Computed values

As₃POS₅ (P1)
functional: r²SCAN+D4
V/N: 24.7 Å^3/atom

NaAlGeO₄ (P2/m)
functional: r²SCAN+rVV10
V/N: 10.0 Å^3/atom

CeMgAg₂ (Fm-3m)
functional: GGA-PBE
V/N: 23.0 Å^3/atom

LiCrTe₂ (I4₁/amd)
functional: r²SCAN
V/N: 23.6 Å^3/atom

Mn2SiB2 (P63/mmc)
functional: r²SCAN
V/N: 9.6 Å^3/atom

Ag2LuBiS4 (R-3m)
functional: r²SCAN+rVV10
V/N: 21.1 Å^3/atom

KGa₂Bi₃ (P-42₁m)
functional: r²SCAN
V/N: 30.4 Å^3/atom

beta-silver(I) iodide
functional: HSEsol
V/N: 34.2 Å^3/atom
lab value: volume 34.03 Å³/atom (diffraction)

MgCoGe (Pnma)
functional: r²SCAN
V/N: 14.6 Å^3/atom

rhombohedral copper scandium oxide
functional: r²SCAN
V/N: 12.7 Å^3/atom
lab value: volume 12.75 Å³/atom (diffraction)

CaF2-type cobalt disilicide
functional: r²SCAN
V/N: 12.5 Å^3/atom
lab value: volume 12.87 Å³/atom (diffraction)

chromium antimony triselenide (Pnma)
functional: GGA-PBE
V/N: 24.3 Å^3/atom

Cs₂AgAuBr₆ (I4/mmm)
functional: HSEsol
V/N: 33.5 Å^3/atom

Pa2USb2N3 (P4/nmm)
functional: r²SCAN
V/N: 19.9 Å^3/atom

Zr₂FeCo₃Si₄ (P-4m2)
functional: r²SCAN
V/N: 13.4 Å^3/atom

YNi₃Be (Pm-3m)
functional: r²SCAN
V/N: 13.4 Å^3/atom

SrIr₂In₃ (P6/mmm)
functional: r²SCAN
V/N: 22.6 Å^3/atom

Li₅P₃O₄N₄ (P1)
functional: r²SCAN
V/N: 9.4 Å^3/atom

Ca₂MgAu₃P₃ (P6₃/mmc)
functional: r²SCAN
V/N: 19.7 Å^3/atom

TiTa₂AsN (Cmcm)
functional: GGA-PBE
V/N: 14.2 Å^3/atom

RbMn₂Zn₂As₃ (P4mm)
functional: r²SCAN+rVV10
V/N: 22.1 Å^3/atom

Rb₂HgCoF₆ (Fm-3m)
functional: r²SCAN+U
V/N: 16.1 Å^3/atom

KCuHfSe3 (P21/m)
functional: r²SCAN
V/N: 24.9 Å^3/atom

Sr₃Pr₄O₉ (R3)
functional: r²SCAN
V/N: 18.2 Å^3/atom